monoclinic CaGeTe₂ (space group Pm, #6) | HSE06 hybrid DFT | computed least direct gap: 1.39 eV
monoclinic Nd₂OsSi₂ (space group C2/m, #12) | r2SCAN+rVV10 | formation energy: -0.8 eV/atom
rhombohedral ScInSe₂ (space group R3̄m, #166) | AFQMC on the volume (with the RPA's size correction) | bulk modulus by AFQMC: 52.4 GPa | volume by AFQMC: 25.34 Å³ per atom | correction by AFQMC to the volume: 1.3 %
Sr3Cr2O6 (space group I4/mmm) | r2SCAN+U | formation energy: -2.8 eV/atom
Ti6PtSb (space group Pm-3) | the RPA on formation and cohesion (on r2SCAN's orbitals) (remark: from hcp Ti) | formation energy by the RPA: -0.52 eV per atom
tetragonal ThGeSe (space group I4/mmm, #139) | r2SCAN meta-GGA | shear modulus: 56 GPa | Young's modulus: 141 GPa
monoclinic SnSe₃ (space group P2₁/m, #11) | r2SCAN+rVV10 | volume: 27 Å³/atom
tetragonal BaCu₂O₂ (space group I4₁/amd, #141) | HSE06 hybrid DFT | computed least direct gap: 2.58 eV
monoclinic Pd₃Au₇ (space group C2/m, #12), (112̄) facet | r2SCAN meta-GGA | surface energy: 1.1 J/m2
scheelite-type BaMoO₄ (space group I4₁/a, #88) | r2SCAN+U | formation energy: -2.7 eV/atom [experiment: formation enthalpy -373.8 kcal/mol (298 K)]
B2 CaTl | r2SCAN+rVV10 | formation energy: -0.5 eV/atom [experiment: formation enthalpy -163.2 kJ/mol]
low-pressure Mg₃BN₃ | r2SCAN+rVV10 | volume: 12 Å³/atom [experiment: volume 12.46 Å³/atom (diffraction)]
Ba2MnTiO6 (space group R-3m) | r2SCAN+U | largest atomic moment: 2.65 μB | magnetisation: 0.00 T | lead of parallel spins over the best other order: -6 meV per magnetic atom
orthorhombic MnCoSi (space group Pnma) | r2SCAN meta-GGA | lead of parallel spins with both orders on one structure: 83.7 meV per magnetic atom | change of the lead of parallel spins for each 1% more volume: -2.80 meV per magnetic atom | size of the moments with parallel spins over that in the opposed order: 0.99 | excess volume of parallel spins over the opposed order: -1.53 %
monoclinic GaV₃O₈ (space group Cm, #8) | r2SCAN+U | density: 4.26 g/cm³ | energy above competing phases: 32 meV/atom
tetragonal CsLiMgS₂ (space group I4̄m2, #119) | diffusion Monte Carlo on cohesion (with LDA's fixed nodes) | cohesive energy by diffusion Monte Carlo: 3.62 eV per atom